Crystal	Symmetry	System	Functional	Remark	Result	experiment
CaY2BeO5	Pnma	-	DFT (r2SCAN)	-	energy of formation -3.43 eV/atom	-
VCo	I4_1/amd	double counting: fixed, bands: r2scan, kelvin: 600	r2SCAN+DMFT at 600 K with a fixed double counting	-	magnetic ions' share of the states at the poorer edge of the gap by DMFT, taken as 0 if there is no gap or a wide band sets it 0.00 %	-
Ba3SrSb2O9	P-1	(-111) face	DFT (r2SCAN)	perhaps lowered by a distortion	surface energy 1.07 J/m2	-
CaGaGeH	P3m1	-	hybrid DFT (HSE06)	-	computed least direct gap 1.78 eV	-
Li2BiTe3	P-1	-	DFT (r2SCAN)	-	energy of formation -0.63 eV/atom	-
AlIr2O6	P42/mnm	-	DFT (r2SCAN)	-	bulk modulus 274 GPa	-
Cd2ZnSe3	Imm2	-	hybrid DFT (HSE06)	-	computed least direct gap 1.71 eV; computed band gap with spin-orbit coupling 1.59 eV	Cd2ZnSe3 (alloy, P63mc): band gap = 1.99 eV (295 K, photoluminescence)
Mn2ZnGa	I4/mmm	-	r2SCAN+DMFT at 600 K with a fixed double counting, paramagnetic	-	paramagnet's gap by DMFT 0.0 eV; largest instantaneous local moment along one axis by DMFT 3.23 μB; paramagnet's largest lasting local moment along one axis by DMFT 2.94 μB	-
Li2MgH4	Cmmm	-	the RPA on the volume (on r2SCAN's orbitals)	-	volume by the RPA 9.90 Å³ per atom	-
Zr6CoBi2	P-62m	-	DFT (r2SCAN)	-	bulk modulus 113 GPa	-
CuAl2-type Ta2Ni	-	(301) face, no spin	DFT (r2SCAN)	-	work function 4.03 eV	-
SrSnS3	Pnma	-	HSE06+D3	-	energy of formation -1.35 eV/atom	-
LiNi3AlO5	C2/m	start: r²SCAN	spin-polarised G₀W₀@r2SCAN (with PBEsol+U's spin-orbit coupling added)	-	band gap by G0W0 from r2SCAN with spin-orbit coupling 4.12 eV; splitting of the conduction edge between the spins by G0W0 from r2SCAN with spin-orbit coupling 0.00 eV; margin from the conduction edge up to the lowest empty d level by G0W0 from r2SCAN with spin-orbit coupling 0.00 eV	-
Bi4Ta2O11	P-1	-	hybrid DFT (HSE06)	-	computed least direct gap 4.08 eV	-
TiIrSi	Pnma	-	DFT (r2SCAN)	-	energy of formation -1.07 eV/atom	-
Ag4Hg3Sn2Se9	P1	-	G₀W₀@r2SCAN	-	computed excess of the least direct gap over the band gap by G0W0, before the exciton 0.00 eV	-
FeCo5Ga4	R-3m	-	DFT (r2SCAN)	-	net moment 0.00 μB/atom	-
YTi4N6	Cmcm	-	DFT (r2SCAN)	-	energy of formation -1.83 eV/atom	-
Ag2SiS3	Cmc2_1	gap: HSE06, wavelength: 589, thickness: 500	r2SCAN with independent particles and HSE06's gap, at 589 nm	-	refractive index at 589 nm, if that lies below the direct gap 2.59; birefringence at 589 nm, if that lies below the direct gap 0.049	-
scheelite strontium tungsten oxide	-	(001) face	DFT (r2SCAN)	-	ionization energy 7.52 eV	-
L12 TaIr3	-	(111) face	DFT (r2SCAN)	-	work function 5.34 eV	-
ZnSn(BO3)2	R-3	-	hybrid DFT (HSE06)	-	computed band gap 5.14 eV	-
Cu3HfSe4	P-43m	-	DFT (r2SCAN)	-	density 6.18 g/cm³; energy above competing phases 74 meV/atom; cohesive energy 4.15 eV/atom; states at Fermi level 0.96 per eV per atom	-
Be2GeSiP4	I-4	-	a learned potential, harmonic, on a structure that the potential relaxed and DFT didn't	-	lowest optical phonon at Γ (negative if imaginary) by a learned potential 166 cm⁻¹; highest phonon at Γ without the LO shift by a learned potential 622 cm⁻¹; lowest phonon among the waves that double the cell (negative if imaginary) by a learned potential 111 cm⁻¹; most imaginary phonon (negative, or 0 if there is none) by a learned potential 0 cm⁻¹; top of the phonon spectrum by a learned potential 639 cm⁻¹; mean phonon frequency by a learned potential 369 cm⁻¹	-
Ca3SbN	Pm-3m	-	DFT (r2SCAN)	-	shear modulus 54 GPa; Young's modulus 126 GPa	-
hP12-WB2	P63/mmc	-	DFT (r2SCAN)	-	shear modulus 239 GPa; Young's modulus 580 GPa	-
NaScSe2	R-3m	-	DFT (r2SCAN)	-	relative energy of the chalcopyrite form 225 meV per atom	-
ordered Mg0.75Hg0.25S	P-43m	-	GW (G₀W₀@HSE06)	-	computed band gap 3.84 eV	-
CuMg2AlSe4	I-42m	-	DFT (r2SCAN)	-	energy of formation -1.10 eV/atom	-
scheelite-type hafnium germanate	-	(001) face	r2SCAN+rVV10	-	ionization energy 7.91 eV	-
La3YO6	R-3	-	r2SCAN, harmonic	-	lowest optical phonon at Γ (negative if imaginary) by r2SCAN 75 cm⁻¹; highest phonon at Γ without the LO shift by r2SCAN 557 cm⁻¹; lowest phonon among the waves that double the cell (negative if imaginary) by r2SCAN 54 cm⁻¹; most imaginary phonon (negative, or 0 if there is none) by r2SCAN 0 cm⁻¹; top of the phonon spectrum by r2SCAN 586 cm⁻¹; mean phonon frequency by r2SCAN 269 cm⁻¹	-
V2Rh5Si	Pbam	(201) face	DFT (r2SCAN)	-	surface energy 2.08 J/m2	-